* NbCo3NiAg (Cm), Cm order with 33% unlike pairs: HSE calculated bandgap 0.00 eV
* CdMgTiSe4 (I-4): SG4 calculated bandgap 1.09 eV
* SbCl$_{3}$ (P-31m): HSE calculated bandgap 3.23 eV
* NiPtCuAl$_{3}$ intermetallic (Pmm2), pressurized to 2.5 GPa: HSE calculated bandgap 0.00 eV
* La7YO12 (Pm), at 12 GPa: PBE0-1/3 calculated bandgap 5.04 eV
* Ni$_{4}$Cu$_{5}$Al$_{3}$ intermetallic (P3m1): HSE03 calculated bandgap 0.00 eV
* scandium fluoride ScF$_{3}$ (P6$_{3}$/mmc), keeping the YF$_{3}$ lattice: SCAN calculated bandgap 4.64 eV
* PdO$_{2}$F (C222$_{1}$), (010)-plane biaxial strain: +3%, cell clamped out of plane: GGA-PBEsol calculated bandgap 0.00 eV
* Rh$_{2}$CoBi intermetallic (I4/mmm): HSE (remark: doubtful: it relaxed to a cell whose proportions differ from the given one's by over 8%) calculated bandgap 0.00 eV
* calcium tungsten oxide CaWO$_{4}$ (R-3m), keeping the CaUO$_{4}$ lattice: HSE calculated bandgap 2.46 eV
* Fr$_{3}$CuAg$_{2}$Bi$_{2}$ intermetallic (C2/m), keeping the Fr$_{3}$CuAg$_{2}$Sb$_{2}$ lattice: HSE calculated bandgap 1.33 eV
* C$_{9}$H$_{8}$BrNO (P-1), pressurized to 6 GPa: r2SCAN0 calculated bandgap 4.71 eV
* NaLiSc2S4 (P3m1), at 8 GPa: sX-LDA calculated bandgap 1.92 eV
* La$_{2}$AsTe (P6$_{3}$/mmc): PBEsol+SOC calculated bandgap 0.00 eV
* BaPd2AsSb (I4/mmm): r²SCAN calculated bandgap 0.00 eV
* Cu$_{4}$Ga$_{3}$Sn$_{3}$ intermetallic (P3m1): LAK calculated bandgap 0.00 eV
* tin oxide SnO$_{2}$ (I-42d): HSE calculated bandgap 3.92 eV; vs experiment: SnO2 (P42/mnm): band gap = 3.6 eV (300 K, optical)
* Pd8Al (I4/mmm), at 1.5 GPa: r²SCAN calculated bandgap 0.00 eV
* SnO (Pmn21): r2SCAN+rVV10 calculated bandgap 1.63 eV; vs experiment: SnO (P4/nmm): band gap = 0.7 eV (indirect, approximate)
* lead zinc telluride Pb$_{4}$Zn$_{3}$Te$_{7}$ (R3m): r²SCAN calculated bandgap 0.00 eV
* ruthenium oxide RuO$_{4}$ (C2/c), pressurized to 6 GPa: B1WC calculated bandgap 3.20 eV
* sodium indium iodide NaIn$_{4}$I$_{5}$ (R-3m), +3.6% isotropic strain within the (0001) plane: HSE calculated bandgap 2.14 eV
* La2CuAu3Pb4 (P-4m2): LDA calculated bandgap 0.00 eV
* NbCo$_{3}$Ti$_{2}$ intermetallic (P4/mmm): GGA-PBEsol calculated bandgap 0.00 eV